grossite (calcium dialuminate) was studied in optB88-vdW, where its atomic volume equals 12.6 Å3/atom. As measured, it has a volume of 12.43 Å³/atom (diffraction).
Within r2SCAN0, Th<sub>3</sub>Si<sub>2</sub> (space group P4/mbm, #127) is found to have an atomic volume of 25.8 Å3/atom. Measurements on Th3Si2 (P4/mbm) find a volume of 25.50 Å³/atom (diffraction).